Compound, Symmetry, measured, Method, Volume [Å³/atom]
GeMnO12S3, R3c, -, r2SCAN+U, 12.8
C6H5ClN2O2, P-1, "volume 11.07 Å³/atom (295 K, diffraction)", r2SCAN+rVV10, 10.2
Sr3CdTa2O9, C2, -, DFT-r2SCAN, 13.7
Cl6Hg3Pa, C2/m, -, r2SCAN+rVV10, 31.8
TlPdNpTe3, P21/m, -, r2SCAN+rVV10, 32.1
Pd4Pt5Zn2, C2/m, -, DFT-r2SCAN, 14.8
Rb2CuCl2F2, I4/mmm, -, r2SCAN+U, 21.6
H4HfPu, P4/mmm, -, DFT-r2SCAN, 10.3
BaSnP2, I-42d, -, r2SCAN+rVV10, 28.7
AgCu3Y4, Pmmm, -, DFT-r2SCAN, 21.6
B4EuIr4, P4_2/n, volume 12.84 Å³/atom (diffraction), DFT-r2SCAN, 12.9
CuGeZr, Pnma, -, DFT-r2SCAN, 16.1
Al2CoRu, P4/mmm, -, DFT-r2SCAN, 12.5
Ag2S6Sb2U, C2/m, -, DFT-r2SCAN, 24.2
AgSSe3Sn2, R-3m, -, r2SCAN+rVV10, 25.3
Cs3F4K, Cmmm, -, DFT-r2SCAN, 25.1
CaCoFeP2, I-4m2, -, DFT-r2SCAN, 14.8
Pa2CHTe2, Ibam, -, DFT-r2SCAN, 20.8
C5H6OS, P2_12_12_1, -, r2SCAN+rVV10, 10.1
CuRu5Sc6, Immm, -, DFT-r2SCAN, 16.4
AlAu2, Pnma, -, DFT-r2SCAN, 16.5
Br3HgNa, P-1, -, r2SCAN+rVV10, 29.9
SrIrSi, P213, -, DFT-r2SCAN, 22.7
CrCuGaO4, P4_122, -, r2SCAN+U, 10.2